Computed values

When rhombohedral elemental bismuth (+1% (10-10) biaxial strain) is calculated with WC, the DOS near E<sub>F</sub> (about ±0.2 eV) is 0.128 states/eV per atom, the strain-induced change in total energy is 1.248 meV atom⁻¹ and the mean in-plane stress σ<sub>∥</sub> (positive = tensile) is 0.555 GPa.
When monoclinic C<sub>4</sub>Cl<sub>6</sub>Ge<sub>2</sub>O<sub>4</sub>Ru [P2<sub>1</sub>/c, No. 14] (at a pressure of 4 GPa) is calculated with optB88-vdW (remark: doubtful), the effective mass of electrons is 2.83 m0.
When tetragonal NbMoCr<sub>2</sub>N<sub>2</sub> [P4mm, No. 99] is calculated with WC (remark: doubtful: it includes the strain energy of another functional's geometry), the formation enthalpy is -0.6 eV/atom.
We ran N12 on tetragonal Zr<sub>4</sub>CoGa [P4/mcc, No. 124] (remark: doubtful: it includes the strain energy of another functional's geometry) and found that its formation enthalpy is -0.4 eV/atom.
When C5H3IN2O2 [P1] (at 4 GPa) is calculated with r2SCAN+D3(BJ), the hole effective mass m<sub>h</sub>* harmonically averaged over directions is 1.029 m0 and the median of the energy distribution of optical transitions is 5.226 eV.
We ran DFT (PBEsol) on orthorhombic Cr<sub>6</sub>FePt<sub>5</sub> [Immm, No. 71] (remark: doubtful) and found that its formation enthalpy is -0.1 eV/atom.
Experiment gives SrSnO3 (Pnma) at ambient pressure a volume of 13.13 Å³/atom (diffraction). We ran DFT (PBEsol) on SrSnO3 [Imma] (at 2.5 GPa) and found that its mean atomic volume is 13 Å^3/atom.
When Be3HgS4 [P-43m] is calculated with DFT (PBEsol), the softest optical mode frequency at q = 0 (negative if unstable) is 86.18 cm^-1, the one-third of the trace of the high-frequency dielectric tensor is 6.462, the n<sub>avg</sub> (long-wavelength limit, mean over directions) is 2.542 and the double refraction (n<sub>e</sub> − n<sub>o</sub>) is 0.000.
We ran r2SCAN meta-GGA on NpGa2 [Fd-3m] (remark: doubtful) and found that its longitudinal wave speed c<sub>L</sub> in a polycrystal is 3.700 km/s, its v<sub>t</sub> (polycrystal) is 2.117 km/s and its Debye temperature derived from elastic moduli is 258.2 K.
We ran rMS-RPBEl on tetragonal Fe<sub>4</sub>PtAl<sub>5</sub> [P4/mmm, No. 123] and found that its calculated band gap is 0.0 eV.
We ran HSE06 hybrid DFT on rhombohedral PtV<sub>2</sub>Ge<sub>4</sub> [R-3m, No. 166] (constrained to the PtNi<sub>2</sub>Ge<sub>4</sub> lattice) and found that its calculated band gap is 0.0 eV.
When orthorhombic C<sub>4</sub>H<sub>16</sub>Cl<sub>6</sub>N<sub>2</sub>Pt [Immm, No. 71] is calculated with HSE06+D3(BJ), the calculated band gap is 3.6 eV.
When rhombohedral Pb<sub>4</sub>SnSe<sub>3</sub>Te<sub>2</sub> [R-3m, No. 166] is calculated with DFT (PBEsol) (remark: doubtful: the gap is so narrow that the bands may be inverted), the effective mass of electrons is 0.11 m0.
When tetragonal BaMgAg<sub>2</sub>Al [I-4m2, No. 119] (uniaxial strain ε = +1% along [110]) is calculated with MACE-MPA-0 (machine-learned potential), the strain-induced change in total energy is 0.224 meV atom⁻¹ and the axial stress under uniaxial loading (tensile positive) is 0.278 GPa.
We ran DFT (PBEsol) on NiRuF6 [P312] (-3% uniaxial strain along [1-100]) and found that its mean atomic volume is 11 Å^3/atom.
When monoclinic Mg<sub>3</sub>Nb<sub>2</sub>O<sub>8</sub> [C2/m, No. 12] is calculated with MACE-MPA-0+D3(BJ) (machine-learned potential), the formation enthalpy is -2.8 eV/atom.